Calculations on ZnMgO₂ [P3m1, #156] with HSEsol yield a calculated min. direct gap of 3.402 eV. Measurements on ZnMgO2 (alloy, P63mc) find a band gap of 4.5 eV (film). Calculations on CaZn3O4 [Fmm2] (I-4 order) with PW91 (remark: doubtful: it includes the strain energy of another functional's geometry) yield a ΔE relative to the I4̄2m configuration of 0.014 meV/atom. With LDA, we obtain for CuPd₃ [Cmmm, #65] a calculated band-gap energy of 0.00 eV. With LDA, we obtain for Al3P2As [P3m1] (+4.5% shear strain between [1-100] and [11-20]) a ⟨dNN⟩ of 2.360 angstrom, a shortest P–X distance (X in the first shell) of 2.353 angstrom and a maximum first-shell P–neighbour separation r_max of 2.388 angstrom. With PBE, we obtain for BiZnK₄As [R3m, #160] a cell length a of 5.974 angstrom, a cell length c of 28.41 angstrom, a crystallographic density Dx of 2.869 g/cm^3, a ⟨dNN⟩ of 3.051 angstrom, a shortest As–X distance (X in the first shell) of 2.315 angstrom and a maximum first-shell As–neighbour separation r_max of 2.315 angstrom. Calculations on NiO [R3̄m, #166] (ε_[112̄0] = +1%, uniaxial) with PBEsol yield an average volume per atom of 8.8 A^3/atom. Measurements on unstrained NiO (Fm-3m) find a volume of 9.11 Å³/atom (diffraction). Calculations on In₂NP [R3m, #160] (biaxially strained by +2% in the (0001) plane, cell otherwise fixed) with PET-OMAD-S (machine-learned potential) yield a total energy per atom referenced to zero strain of 9.074 meV/atom and a mean biaxial stress (tension positive) of 3.452 GPa. Calculations on Co₈FeTi₃ [P6₃mc, #186] with PBE yield a net magnetic moment μ of 0.78 μB/atom. With PBE, we obtain for TiZrSr₂O₆ [Fm3̄m, #225] (ε_[001] = -2%, uniaxial) an average volume per atom of 13.1 A^3/atom. With PET-OMat-S (machine-learned potential), we obtain for PtPdAuIn [Pmm2] (+1% biaxial strain in the (001) plane) an average volume per atom of 17.4 A^3/atom. Calculations on SnTiS₄ [Imma, #74] (ε_[001] = +1%, uniaxial) with LDA yield a total energy per atom referenced to zero strain of 0.305 meV/atom and a uniaxial stress (tension positive) of 0.498 GPa. With PBEsol, we obtain for Ga₄ZnCdO₈ [F4̄3m, #216] (at 10 gigapascals) (remark: without LO-TO splitting) a highest phonon wavenumber at q = 0 (without LO–TO splitting) of 788 1/cm. Calculations on ZrNbBa₂O₆ [P4/mmm, #123] with PBEsol yield an elastic constant C33 of 331.5 GPa and an elastic constant C44 of 81.83 GPa. With PBE0@PBE, we obtain for an isolated sheet of BiSbTe₃ an electron affinity (EA) of 4.07 eV. With rSCAN, we obtain for FePt [Pm-3m] a calculated band-gap energy of 0.00 eV. In experiments on FePt (P4/mmm), the band gap is 0 eV (metallic, no gap). With PET-OMAD-S (machine-learned potential), we obtain for LuZnAlC2 [P-4m2] an elastic constant C44 of 41.63 GPa, a Poisson's ratio (Voigt–Reuss–Hill average) of 0.273, a longitudinal sound speed in the polycrystalline material of 5.731 km/s, a polycrystalline shear wave velocity of 3.203 km/s and a Debye temperature from elastic constants of 442.2 K. With AM05, we obtain for Al₆P₅As [P3m1, #156] (biaxially strained by +2% in the (0001) plane, cell otherwise fixed) a calculated band-gap energy of 1.38 eV. Calculations on Hf4ZrN5 [R-3m] (-0.5% biaxial strain in the (0001) plane) with PBEsol yield a DOS within ~0.2 eV of EF of 0.314 states/eV per atom, a total energy per atom referenced to zero strain of 0.882 meV/atom and a mean biaxial stress (tension positive) of -2.419 GPa. With PBEsol, we obtain for wurtzite MgTe [P6₃mc, #186] (under biaxial strain of +1.5% in the (101̄0) plane) an average volume per atom of 33.9 A^3/atom. Experiment gives unstrained MgTe (P63mc) a volume of 33.00 Å³/atom (diffraction). Calculations on ScBa2NbO6 [P4/mmm] with PBE yield an average electron effective mass of 0.46 m0. Calculations on TiSiO₄ [F4̄3m, #216] with PBEsol yield a crystallographic density Dx of 1.883 g/cm^3, a ⟨dNN⟩ of 1.654 angstrom, a cell length a of 7.904 angstrom and a mean distance between the titanium site and the 4 closest atoms of 1.797 angstrom. With GFN1-xTB (tight binding), we obtain for SnSi11 [Cm] (+1.5% biaxial strain in the (001) plane) an average volume per atom of 23.0 A^3/atom. Calculations on BiSbSeTe₂ [Cm, #8] (biaxially strained by +2% in the (001) plane, cell otherwise fixed) with optB88-vdW yield a calculated band-gap energy of 0.29 eV. Calculations on Al₃PAsSb [P3m1, #156] with PBE yield an average volume per atom of 24.7 A^3/atom.